Computed values

Within GGA-PBE, a neutral interstitial H atom in niobium monocarbide (NbC) (space group F-43m) (32-atom supercell) is found to have an average DOS within approximately ±0.4 eV of the Fermi level of 0.477 states/eV per atom.

A 2D sheet of β-gallium(II) sulfide (space group P6₃/mmc) (1L) was studied in revPBE+D3(BJ), where its calculated direct band gap equals 2.736 eV. Measurements on bulk GaS (P63/mmc) find a smallest direct gap of 2.8 eV (298 K, approximate one-photon absorption edge).

The (111) surface of L12 Ni3Mn (space group Pm-3m) (6.1 Å film) was studied in GGA-PBE, where its work function equals 4.81 eV.

Within HSE06@PBE, Ga2AlP3 (space group Imm2) is found to have a calculated direct band gap of 2.725 eV.

The (10-10) face of L11 CoPt (5.5 Å thick layer) was studied in GGA-PBE, where its net magnetization equals 1.16 μB per atom.

Within GGA-PBE, the (11-20) face of CdHg₂STe₂ (space group P3m1) (9.1 Å thick layer) is found to have an EA of 4.33 eV.

Al2In2Sb3As (space group Cmm2) was studied in GGA-PBEsol, where its v_t (polycrystal) equals 2.272 km/s and its Debye temperature from elastic constants equals 242.3 K.

Within GGA-PBEsol, a substitutional Ni impurity at the Cu site in zincblende copper(I) bromide (1 out of 16) is found to have a net μ_spin per cell of 1.001 Bohr magnetons and a highest spin magnetic moment among all atomic sites of 0.730 Bohr magnetons.

Within GGA-PBE, the (110) surface of NiCuSi (space group F-43m) (9.5 Å film) is found to have an average DOS within approximately ±0.2 eV of the Fermi level of 0.473 states/eV per atom.

The (1 0 0) face of ordered PtGe₀.₅Si₀.₅ (space group Pmn2₁) (7.3 Å thick layer) was studied in GGA-PBE, where its ⟨d_NN⟩ equals 2.420 Å, its vertical distance between the film's topmost and bottommost nuclei equals 5.907 Å and its shortest nearest-neighbor distance equals 2.357 Å.

Within GGA-PBEsol, the (11-20) face of CaMgGe₂Si₂ (space group R3m) (5.8 Å thick layer) is found to have a work function of 3.80 eV.

Within GGA-PBEsol, YScTa2O8 (space group P2) (remark: doubtful) is found to have a conduction-band effective mass of 1.75 m_0.

Within PET-OMat-S (machine-learned potential), Al3InB2N6 (space group P1) is found to have a cell volume per atom of 9.5 Å³/atom.

The (1 0 0) face of ordered CdS₀.₅Se₀.₅ (space group P4/nmm) (6.0 Å thick layer) was studied in GGA-PBEsol, where its surface energy equals 0.74 J/m².

CoPd intermetallic (space group P4/mmm) was studied in SevenNet-0 (machine-learned potential), where its cell volume per atom equals 13.4 Å³/atom.

Within r²SCAN, the (1 1 0) face of ScVAl₂ intermetallic (space group Pmmm) (9.1 Å thick layer) (remark: doubtful: it includes the strain energy of another functional's geometry) is found to have a surface energy of 1.49 J/m².

Within PBE+D3(BJ), a 2D sheet of ordered In₀.₅Ga₀.₅S (space group P6₃mc) (number of layers: 3) (remark: doubtful) is found to have an ionization energy of 6.32 eV.

A substitutional Hg impurity at the Ga site (site 3 of 3) in ordered In₀.₂₅Ga₀.₇₅P (space group R3m) (+3% (0001) biaxial strain ({111} of the parent cubic lattice), 1 out of 12 replaced) was studied in vdW-DF-C09 (remark: doubtful: it includes the strain energy of another functional's geometry), where its energy of substitution equals 1.59 eV.

BaZnF4 (space group Cmc21) was studied in GGA-PBEsol, where its cell volume per atom equals 14.8 Å³/atom. When it is measured, the volume is 14.79 Å³/atom (50 K, diffraction).

A 2D sheet of 1T-tin diselenide (space group P-3m1) (number of layers: 3) was studied in PBEsol+D3, where its energy of cleavage equals 0.42 J/m².

Within GGA-PBE, the (10-10) surface of delafossite AgCrO2 (space group R-3m) (5.2 Å film) (remark: not the ground state) is found to have a surface energy of 1.33 J/m².

The (100) surface of Pd5Cu2 (space group C2/m) (5.5 Å film) was studied in GGA-PBE, where its ⟨d_NN⟩ equals 2.619 Å, its vertical distance between the film's topmost and bottommost nuclei equals 4.402 Å and its shortest nearest-neighbor distance equals 2.599 Å.

Within SCAN, the (001) surface of tetragonal scheelite BiVO4 (space group I41/a) (5.8 Å film) is found to have an ionization energy of 7.60 eV.

A substitutional Se impurity at the Cl site in Na₂HCl (space group R-3m) (-0.8% (0001) biaxial strain ({111} of the parent cubic lattice), 1 out of 7 replaced) was studied in PW91, where its net μ_spin per cell equals 1 Bohr magnetons and its highest spin magnetic moment among all atomic sites equals 0.328 Bohr magnetons.

Within GGA-PBEsol, SiCO₄ (space group C222₁) is found to have a cell volume per atom of 10.2 Å³/atom.

A substitutional Ta impurity at the Mo site (next to 6 Mo and 2 Ti) in Ti₂Mo₅ intermetallic (space group Fmmm) (with 5% tantalum) was studied in GGA-PBEsol, where its cell length a equals 3.131 Å, its b equals 4.510 Å, its lattice constant c equals 30.65 Å, its average distance from the dopant site to its 8 nearest neighbors equals 2.754 Å and its change in average atomic volume equals 0.623 %.

The (1 0 0) face of YZnAsO (space group P4/nmm) (7.9 Å thick layer) was studied in HSE06@PBE, where its ionization energy equals 4.10 eV.

Within GGA-PBEsol, the (1 1 0) face of SrCaPBr (space group P4/mmm) (6.1 Å thick layer) is found to have a ⟨d_NN⟩ of 2.926 Å, a vertical distance between the film's topmost and bottommost nuclei of 3.256 Å and a shortest nearest-neighbor distance of 2.924 Å.

Ag₃Br₂I (space group I4/mmm) was studied in GGA-PBEsol, where its lowest optical phonon frequency at Γ (imaginary shown as negative) equals 24.95 1/cm and its mean electronic dielectric constant ε_∞ equals 7.037.

A substitutional Ga impurity at the Al site (site 2 of 4) in ordered AlAs₀.₈₇₅Sb₀.₁₂₅ (space group C2) (1 out of 16) was studied in PBEsol+D3(BJ) (remark: doubtful: it includes the strain energy of another functional's geometry), where its energy of substitution equals 0.14 eV.

Within GGA-PBEsol, the (010) surface of Sc2AlN3 (space group C2/c) (13.9 Å film) is found to have a ⟨d_NN⟩ of 2.070 Å, a vertical distance between the film's topmost and bottommost nuclei of 12.38 Å and a shortest nearest-neighbor distance of 1.951 Å.

The (1 1 0) face of zincblende magnesium selenide (12.6 Å thick layer) was studied in HSE06@PBE, where its EA equals 3.17 eV.